Computed values

Na2ZnSiS4 [I-4] by r²SCAN → frequency of the lowest Γ-point optical mode (negative values denote imaginary frequencies) 79.83 cm⁻¹, mean high-frequency relative permittivity 4.099, directionally averaged long-wavelength refractive index 2.025, double refraction (ne − no) -0.005
Zn2MgSe3 [Imm2] by PBEsol → frequency of the lowest Γ-point optical mode (negative values denote imaginary frequencies) 65.25 cm⁻¹, mean high-frequency relative permittivity 6.373, mean phonon thermal conductivity κph at a temperature of 300 K 12.24 W/mK, orientation-averaged phonon thermal conductivity at 300 K for isotopically pure material 12.68 W/mK, directionally averaged long-wavelength refractive index 2.525; vs experimental value: Zn2MgSe3 (alloy, P63mc): thermal conductivity = 2.287 W/(m K) (295 K, photopyroelectric calorimetry)
ZnMgGeSe4 [I-4], same cell size and shape as ZnCdGeSe4 by r²SCAN → frequency of the lowest Γ-point optical mode (negative values denote imaginary frequencies) 69.58 cm⁻¹, mean high-frequency relative permittivity 5.644, directionally averaged long-wavelength refractive index 2.376, double refraction (ne − no) 0.069
NiHfAs [P63/mmc] by HSE12s → frequency of the lowest Γ-point optical mode (negative values denote imaginary frequencies) 99.57 cm⁻¹
Ag3Pt [Pm-3m], under uniaxial strain of +1% in the [001] direction by r²SCAN → frequency of the lowest Γ-point optical mode (negative values denote imaginary frequencies) 109.0 cm⁻¹
Ta2Se3 [P21/m] by HSE06 → frequency of the lowest Γ-point optical mode (negative values denote imaginary frequencies) 73.98 cm⁻¹
V5Ge [Cmmm] by PET-OMat-S (machine-learned potential) → frequency of the lowest Γ-point optical mode (negative values denote imaginary frequencies) 124.2 cm⁻¹
In4AlN2Sb3 [R3m] by r²SCAN → frequency of the lowest Γ-point optical mode (negative values denote imaginary frequencies) 23.31 cm⁻¹